Calculated properties

With r2SCAN+SOC, we obtain for LaIrZn (P-6m2) (+2.4% uniaxial strain along [1-100], other dimensions held) an electronic DOS in a window of about ±0.2 eV centered on the Fermi energy of 0.491 states/eV per atom, an average Fermi velocity of 3.930 10⁵ m/s, an elastic strain energy of 5.108 meV/atom and a uniaxial stress σ (positive in tension) of 2.943 GPa.

With MACE-MPA-0 (machine-learned potential), we obtain for Zn₃CuTe₄ (P4̄3m, #215) a cell volume per atom of 29 Å³ per atom.

Calculations on Ba2OTe (P4/nmm) with PET-OMAD-S (machine-learned potential) yield an elastic stiffness constant C44 of 11.08 GPa, a νH of 0.308, a polycrystalline longitudinal sound velocity of 3.295 km s⁻¹, an isotropic aggregate VS of 1.734 km s⁻¹ and an elastic-constant Debye temperature TD of 183.3 K. Experimentally, Ba2OTe (P4/nmm) has a Debye temperature of 158 K (calorimetric, T^3 term of heat capacity).

With HSE, we obtain for indium orthotantalate (C2/m, #12) (+0.75% uniaxial strain along [010]) a calculated VBM–CBM gap of 5.2 eV.

Calculations on silicon monoarsenide (I4mm, #107) with HSE yield a frequency of the lowest Γ-point optical mode (negative values denote imaginary frequencies) of 230.0 cm⁻¹.

Calculations on GaB₃Sb₂As₂ (Cm, #8) with PET-OMAD-S (machine-learned potential) (remark: without LO-TO splitting) yield a highest phonon wavenumber at q = 0 (without LO–TO splitting) of 626 cm⁻¹.

Calculations on W2Rh (Fd-3m) (on the lattice of Cr2Rh) with r²SCAN yield a frequency of the lowest Γ-point optical mode (negative values denote imaginary frequencies) of 15.61 cm⁻¹.

Calculations on AlMnF₅ (Immm, #71) (+1.6% biaxial strain in the (100) plane) with r2SCAN+rVV10 yield a maximum atom-resolved spin moment of 4.397 μ_B, an elastic strain energy of 4.566 meV/atom and an avg. in-plane stress (+ = tension) of 3.678 GPa. Experimentally, unstrained AlMnF5 (phase not stated) has an ordered moment of 4.05 μB (for Mn, 1.2 K).

With r²SCAN, we obtain for ScAgO2 (P63/mmc) (-0.5% biaxial strain in the (0001) plane) a harmonic mean of the directional hole effective masses of 1.502 m₀, an elastic strain energy of 0.745 meV/atom and an avg. in-plane stress (+ = tension) of -1.242 GPa.

Calculations on In₃AgSb₂Te₂ (P4̄m2, #115) (+3% biaxial strain in the (001) plane) with PET-OMAD-S+D3(BJ) (machine-learned potential) yield a frequency of the lowest Γ-point optical mode (negative values denote imaginary frequencies) of 28.38 cm⁻¹.

Calculations on SnAs₂S₂Te₂ (R3m, #160) with r²SCAN yield a calculated VBM–CBM gap of 0.0 eV.

Calculations on Mg5S4Se (R3m) with HSE yield a calculated direct band gap of 3.750 eV.

With HSE, we obtain for GaLa₂Si₂Ge (P6̄m2, #187) (on the lattice of La2GaAl2Ge) an electronic DOS in a window of about ±0.2 eV centered on the Fermi energy of 0.518 states/eV per atom.

With PBE0+SOC, we obtain for Mg2Zn3S2Te3 (R3m) a calculated direct band gap of 1.954 eV.

With GGA-PBEsol, we obtain for PdRuTi₄ (P4/mmm, #123) (-2% biaxial strain in the (001) plane) a cell volume per atom of 15 Å³ per atom.

With AM05, we obtain for Bi₂Ba₂S₅ (C2/m, #12) a cell volume per atom of 30 Å³ per atom.